Computed values

r2SCAN meta-GGA predicts that MoRh2Al3 [#123] has an atomic volume of 13.8 Å3/atom.

HSE06+D3 gives InSiS3 [#162] an atomic volume of 22.3 Å3/atom.

HSE06 hybrid DFT predicts that HfPt2Au [#139] (+1% biaxial strain in the (001) plane) has an atomic volume of 16.8 Å3/atom.

r2SCAN meta-GGA gives CuNi2Co [#123] an atomic volume of 10.9 Å3/atom.

DFT-LDA gives CSi5 [Cmc21] an atomic volume of 17.3 Å3/atom.

As measured, AuCu (P4/mmm) has a volume of 14.39 Å³/atom (diffraction). r2SCAN meta-GGA predicts that AuCu [#187] has an atomic volume of 14.9 Å3/atom.

PET-OMAD-S (machine-learned potential) gives Ga3P2As [P3m1] (-1.5% biaxial strain in the (0001) plane) an atomic volume of 20.5 Å3/atom.

r2SCAN meta-GGA gives Zr4ZnInN2 [#187] an atomic volume of 16.9 Å3/atom.

GGA-PBEsol predicts that AuSnSb2 [#65] (at 0.5 GPa) has an atomic volume of 25.1 Å3/atom.

GGA-PBEsol predicts that Sr3Fe2O5 [#71] (at 4 GPa) (remark: doubtful) has an atomic volume of 13.0 Å3/atom.

r2SCAN+rVV10 gives TaRuAs [F-43m] an atomic volume of 17.4 Å3/atom.

optB88-vdW predicts that Zn3TeS2 [I212121] has an atomic volume of 21.1 Å3/atom.

HSE06 hybrid DFT predicts that VNi5 [Cmmm] (remark: doubtful: the cells may be in different spin or electronic states, so their differences needn't come from the stated change) has an atomic volume of 10.7 Å3/atom.

vdW-DF-cx predicts that ZrHf2W [#123] has an atomic volume of 20.1 Å3/atom.

r2SCAN meta-GGA predicts that ordered Cd0.5Hg0.5S0.5Te0.5 [#25] (+1.6% biaxial strain in the (001) plane) has an atomic volume of 30.3 Å3/atom.

r2SCAN meta-GGA gives ordered AlP0.8As0.2 [#44] an atomic volume of 20.9 Å3/atom.

r2SCAN meta-GGA gives Nb2Au3 [Immm] an atomic volume of 17.4 Å3/atom.

TM predicts that ZrV3CN3 [#38] has an atomic volume of 9.7 Å3/atom.

AM05+U predicts that MgLu3Y2 [P4/mmm] has an atomic volume of 28.1 Å3/atom.

r2SCAN+D3(BJ)-ATM predicts that cubic Mg2Ge has an atomic volume of 21.2 Å3/atom.

PET-MAD-S 1.6 (machine-learned potential) predicts that Fr2PdPtO4 [#38] has an atomic volume of 25.2 Å3/atom.

r2SCAN meta-GGA gives AuNiO2 [#194] an atomic volume of 11.4 Å3/atom.

Measurements on unstrained MgMoN2 (P63/mmc) find a volume of 9.68 Å³/atom (298 K, diffraction). rev-vdW-DF2 gives MgMoN2 [P63/mmc] (+1.5% biaxial strain in the (10-10) plane) an atomic volume of 9.9 Å3/atom.

GGA-PBEsol gives TiCu3 [#221] an atomic volume of 12.9 Å3/atom.

r2SCAN meta-GGA gives BaYTe2 [#123] an atomic volume of 35.9 Å3/atom.

In the lab, Li2BaMg2Ge2 (R-3m) shows a volume of 22.88 Å³/atom (298 K, diffraction). DFT-LDA predicts that Li2BaMg2Ge2 [#166] has an atomic volume of 21.6 Å3/atom.

SG4 predicts that In2AlN3 [#164] (-1.6% biaxial strain in the (0001) plane) has an atomic volume of 10.8 Å3/atom.

HSE06 hybrid DFT predicts that BaAgZn2Ga [Imm2] (at 3 GPa) has an atomic volume of 22.0 Å3/atom.

r2SCAN meta-GGA predicts that Ca4MgTe3S2 [Imm2] has an atomic volume of 27.7 Å3/atom.

r2SCAN+D3(BJ)-ATM predicts that CaAu2In [#139] has an atomic volume of 21.0 Å3/atom.

GGA-PBEsol predicts that NbSbP2O10 [P4mm] (+1.6% biaxial strain in the (001) plane) has an atomic volume of 12.0 Å3/atom.

GGA-PBEsol gives CsCl-type CoSi [Pm-3m] (+0.5% uniaxial strain along [001]) an atomic volume of 10.4 Å3/atom.